DFT results

r²SCAN run on NbRuAs (space group F-43m) finished: mean electron effective mass = 0.30 m_e
r²SCAN run on Ag2S4SnZn (space group No. 82), at 4 GPa finished: calculated smallest direct gap = 1.038 eV
mBJ run on GeInS3 (space group No. 12) (remark: doubtful) finished: hole mass (harmonic mean over directions) = 1.179 m_e
r²SCAN run on Hg4SeTe3 (space group No. 6) finished: formation energy = -0.2 eV/atom
MACE-MPA-0 (machine-learned potential) run on BaGeZn (space group No. 194), +0.8% biaxial strain in the (0001) plane finished: lowest optical phonon at the zone centre (negative if imaginary) = 60.06 cm⁻¹
r²SCAN run on RbLiCl2 (space group P4/nmm), +1.6% uniaxial strain along [001] finished: mean transverse strain = -0.143 %
HSE06 run on TiMoSi2C4 (space group P3m1), at 12 GPa finished: calculated band gap = 0.0 eV
GAM run on CdHgMgTe4Zn (space group No. 8) finished: volume = 36 Å³/atom
PBEsol run on B2FeMn (space group No. 44) finished: density of states within about 0.2 eV of the Fermi level = 0.690 states/eV per atom, mean Fermi velocity = 2.563 10⁵ m/s, shear modulus (Hill average) = 158.1 GPa, Young's modulus (Hill average) = 401.5 GPa, Poisson's ratio (Hill average) = 0.270, longitudinal speed of sound in a polycrystal = 8.676 km/s
MS1 run on AlB2-type B2Zr (space group No. 191), +1% biaxial strain in the (10-10) plane finished: volume = 10 Å³/atom; vs observed: unstrained B2Zr (P6/mmm): volume = 10.18 Å³/atom (diffraction)
HSE06 run on Mg3O2S2Zn (space group No. 25) (remark: doubtful: the cell and its end members may not have kept one structure) finished: energy of mixing from Mg2OS and Zn2OS in the Pmmn structure = -32.55 meV/atom
rev-vdW-DF2 run on Ta3NbN4 (space group P-6m2) finished: volume = 11 Å³/atom
r²SCAN run on InO4Ta (space group No. 12) finished: density = 6.993 g/cm³, mean distance to the nearest neighbour = 1.945 Å, lattice constant a = 13.25 Å, lattice constant b = 3.889 Å, lattice constant c = 6.949 Å, β of the conventional cell = 107.4 °
PET-OMat-S (machine-learned potential) run on Ge2NbTiY2 (space group No. 115) finished: lowest optical phonon at the zone centre (negative if imaginary) = 103.1 cm⁻¹
mBEEF run on La2PtSe (space group P4/mmm) finished: density of states within about 0.2 eV of the Fermi level = 0.944 states/eV per atom, mean Fermi velocity = 4.183 10⁵ m/s
PET-OMat-S (machine-learned potential) run on LaLu2Zn (space group No. 99) finished: formation energy = -0.1 eV/atom